Calculated properties

GGA-PBEsol gives N_O (site 3 of 4) in Ca1 Ir3 O8 Sr1 (space group R3m) (1 in every 16 substituted) a lattice parameter a of 6.276 Å, a unit-cell edge length c of 15.24 Å, a doped-site bond distance d_avg, averaged over the 2 nearest neighbours of 1.847 Å and a relative change in mean atomic volume of 0.244 %.
GGA-PBEsol gives C1 N1 Ti2 (space group Pmmn) a lattice parameter a of 3.002 Å, a b of 4.245 Å, a unit-cell edge length c of 6.018 Å, a theoretical density of 5.274 g/cm^3, an average nearest-neighbor distance of 2.113 Å and a shortest interatomic distance of 2.103 Å.
GGA-PBEsol gives Al1 B1 P2 (space group P3m1) a lattice parameter a of 3.490 Å, a unit-cell edge length c of 5.998 Å, a theoretical density of 2.618 g/cm^3, an average nearest-neighbor distance of 2.082 Å and a shortest interatomic distance of 1.979 Å.
When Nb2 O5 (phase not stated) is measured, the electron affinity is 4.33 eV. optB88-vdW predicts that a 2D sheet of Nb2 O5 (space group P21/m) (2 ML) has an EA of 6.99 eV.
GGA-PBE gives As_C in C1 Ge5 (space group P-62m) (x_As = 25%) a lattice parameter a of 6.728 Å, a unit-cell edge length c of 6.291 Å, an average distance from the dopant atom to the nearest neighboring atom of 2.022 Å and a relative change in mean atomic volume of 6.834 %.
r²SCAN gives N_O in LiNbO3-type LiTaO3 (x_N = 16.7%) a net magnetic moment of the simulation cell (spin only) of 1 μ_B and a maximum atom-resolved spin moment of 0.291 μ_B.
r²SCAN predicts that a sheet of SnGeBi4Se4Te4 (remark: doubtful) has an EA of 4.62 eV.
GGA-PBE gives Ga1 In1 N8 Sc4 Y2 (space group Pm) a computed Eg of 0.65 eV.
In the lab, bulk GeTe (R3m) shows an optical gap of 0.5 eV. PBE0@PBE predicts that alpha-GeTe(11-20) surface (8.3 Å thick film) has a computed Eg of 1.47 eV.
Measurements on Pd1 Se2 (puckered pentagonal layered, Pbca) find a work function of 4.88 eV (film, 20 layers, Kelvin probe force microscopy). GGA-PBEsol predicts that Pd1 Se2(0 0 1) surface (space group Pa-3) (6.3 Å thick film) has an electron work function of 5.19 eV.
MACE-MPA-0 (machine-learned potential) predicts that Li2 O5 Si1 Zr1 (space group P4/nmm) has a polycrystalline shear modulus in the Voigt-Reuss-Hill approximation of 61.85 GPa, a VRH Young's modulus of 158.7 GPa, a stiffness matrix element C11 of 230.8 GPa, a stiffness matrix element C12 of 39.44 GPa, a stiffness matrix element C13 of 93.89 GPa and a stiffness matrix element C33 of 179.6 GPa.
SCAN predicts that Bi1 Li3(0001) surface (space group P63/mmc) (12.7 Å thick film) (remark: doubtful: it includes the strain energy of another functional's geometry) has a surface energy σ of 0.37 J m-2.
GGA-PBE gives Ge3 N4 (space group I-43d) a mean atomic volume of 11.9 A^3/atom.
GGA-PBEsol gives Na6 O1 S5 (space group P31m) a CBM effective mass of 0.35 m0.
r²SCAN gives C1 Hf2 N2 Ti1(0 1 0) surface (space group Imm2) (4.5 Å thick film) (remark: doubtful: it includes the strain energy of another functional's geometry) a surface energy σ of 1.81 J m-2.
AM05 gives the (100) surface of Cd3SeTe2 (space group I-4m2) (9.0 Å film) a VBM depth below vacuum of 5.24 eV.
DFT-LDA predicts that Cd2 Se1 Te1 (space group P3m1) has a lattice parameter a of 4.376 Å and a unit-cell edge length c of 7.167 Å.
PBE0@PBE predicts that F5 Li1 Na4 (space group R-3m) has a computed largest Eg near the Fermi energy of 9.439 eV and a computed HOMO-LUMO gap of 9.439 eV.
PBE+D3 predicts that I substituting for Se (site 1 of 3) in Sb2As2Se3Te3 (space group Cm) (1 in 9) (remark: doubtful: it includes the strain energy of another functional's geometry) has a substitutional energy of 0.28 eV.
GGA-PBEsol predicts that Pb1 Sn1(1 0 0) surface (space group Pmma) (11.8 Å thick film) has an average nearest-neighbor distance of 2.891 Å, a film thickness t from the outermost nuclear positions of 10.09 Å and a shortest interatomic distance of 2.839 Å.
GGA-PBEsol gives Li substituting for Cu (next to 9 Cu and 3 Ni) in NiAgCu2 (space group P21/m) (12.5% Li) a lattice parameter a of 4.552 Å, a b of 2.640 Å, a unit-cell edge length c of 8.508 Å, a doped-site bond distance d_avg, averaged over the 12 nearest neighbours of 2.565 Å and a relative change in mean atomic volume of 0.401 %.
DFT-LDA gives V_Se× (site 1 of 3) in a sheet of Hf1 S1 Se1 (27-atom supercell) (remark: doubtful) a net magnetic moment of the simulation cell (spin only) of 0.000 μ_B.
PBE+D3 gives a 2D sheet of Ga1 In1 Se1 Te1 (space group R3m) (1L) (remark: doubtful) a VBM depth below vacuum of 4.87 eV.
MS2 predicts that Se_S in Zr2CS MAX phase (1 in every 8 substituted) (remark: doubtful: it includes the strain energy of another functional's geometry) has a substitutional energy of 0.73 eV.
GGA-PBE gives Pd1 Si1 W1(0 1 0) surface (space group Pnma) (7.3 Å thick film) an electron work function of 4.61 eV.
SevenNet-l3i5 (machine-learned potential) gives V_Si× (site 2 of 2) in O8 Si3 Sn1 (space group Cmmm) (supercell size: 24 atoms, reference: pure elements) a formation energy E_f of 12.80 eV.
r²SCAN gives V_C× in Hf2InC MAX phase (32-atom supercell) a density of states N(E) averaged over approximately EF ± 0.4 eV of 0.318 states/eV per atom.
In the lab, Na (Im-3m) shows a mean surface energy of 0.28 J/m². PBEsol+D3(BJ) predicts that Na(0001) surface (space group P63/mmc) (15.5 Å thick film) has a surface energy σ of 0.36 J m-2.
Experiment gives Ga0.2In0.8Sb (alloy, F-43m) a band gap of 0.23 eV (polycrystal, 300 K, electrical and optical). r2SCAN+D4 gives Ga1 In4 Sb5 (space group Cm) (remark: doubtful: the gap is so narrow that the bands may be crossed or inverted) a computed Eg of 0.02 eV.
PET-OMAD-S (machine-learned potential) gives V_Si× in Ni1 Si2 (space group Fm-3m) (Si-rich limit, 24-atom supercell) a formation energy E_f of 0.71 eV.
GGA-PBE gives Sn substituting for In in InTaO4 (space group Cmmm) (under +2% of biaxial strain in the (100) plane ({110} on the underlying tetragonal axes), 1 in 4) (remark: doubtful) a net magnetic moment of the simulation cell (spin only) of 0.232 μ_B and a maximum atom-resolved spin moment of 0.047 μ_B.
SevenNet-l3i5 (machine-learned potential) predicts that γ′-NbCo3(1 1 1) surface (12.4 Å thick film) has a surface energy σ of 1.75 J m-2.